Li₂AuGa (F-43m) was studied in LDA, where its density of states within about 0.2 eV of the Fermi level equals 0.294 states/eV per atom and its mean Fermi velocity equals 10.40 10⁵ m/s.
Within r2SCAN, substitutional fluorine on the oxygen site (F_O) (site 5 of 5) in Al₂GeSiO₇ (Cm) (F doping level: 3.57%) is found to have a lattice constant a of 6.361 Å, a lattice constant b of 7.807 Å, a lattice constant c of 5.004 Å, a mean distance from the doped site to its nearest neighbour of 1.667 Å and a change in volume per atom of 2.121 %.
ordered Hf₀.₅Ti₀.₅O₂ (I4₁/a) was studied in HSE06 (remark: doubtful: it includes the strain energy of another functional's geometry), where its energy of mixing from HfO2 and TiO2 in the P42/nmc structure equals -68.71 meV/atom.
Within RPBE+D3, Al6N3As2P (P31m) (remark: doubtful: it includes the strain energy of another functional's geometry) is found to have an energy of formation of -0.55 eV/atom.
Within PBE, a neutral missing nickel atom (V_Ni) in PdNiSi₄ (R-3m) (periodic cell with 24 atoms) is found to have a density of states within about 0.4 eV of the Fermi level of 0.321 states/eV per atom.
The (100) surface of rutile VO₂ (9.1-Å-thick slab) was studied in PBEsol, where its work function equals 5.76 eV. Measurements on VO2 (P21/c) find a work function of 4.81 eV.
Within PET-OMat-S (machine-learned potential), MnP (Pnma) is found to have a volume of 12.1 Å³/atom. In the lab, it shows a volume of 12.34 Å³/atom (diffraction).
The (001) surface of α-WSi₂ (11.7-Å-thick slab) was studied in PW91 (remark: doubtful: it includes the strain energy of another functional's geometry), where its surface energy equals 2.43 J/m2.
A neutral missing molybdenum atom (V_Mo) in MoSeTe (P6₃mc) (24-atom cell, chemical potentials of the pure elements) was studied in MACE-MPA-0 (machine-learned potential) (remark: doubtful: it includes the strain energy of another functional's geometry), where its defect formation energy equals 2.78 eV.
The (001) surface of Pd (11.7-Å-thick slab) was studied in vdW-DF-cx, where its surface energy equals 2.11 J/m2. In the lab, Pd (fcc, Fm-3m) shows a mean surface energy of 2.1 J/m².
The (010) surface of CoNiB₂ (Pmc2₁) (3.9-Å-thick slab) was studied in LDA, where its density of states within about 0.2 eV of the Fermi level equals 1.032 states/eV per atom.
The (010) surface of GaAl2P2As (Imm2) (17.8 Å film) was studied in PBE, where its computed smallest direct gap equals 1.637 eV.
The (100) surface of BiNbTe4 (Pmn21) (5.7 Å film) was studied in PBE, where its computed band gap equals 0.40 eV.
A neutral missing calcium atom (V_Ca) in CaMnSi (P4/nmm) (periodic cell with 24 atoms) was studied in vdW-DF2, where its density of states within about 0.4 eV of the Fermi level equals 0.773 states/eV per atom, its spin polarisation near the Fermi level equals -21.90 %, its net spin moment of the cell equals 15.13 μB and its largest spin moment on one atom equals 2.126 μB.
Within PBEsol, the (110) surface of BeFeNiSi (F-43m) (5.7-Å-thick slab) (remark: doubtful) is found to have a density of states within about 0.2 eV of the Fermi level of 0.766 states/eV per atom.
Within r2SCAN, the (11-20) surface of NaTaO₃ (R3c) (5.5-Å-thick slab) is found to have an ionization energy of 6.11 eV.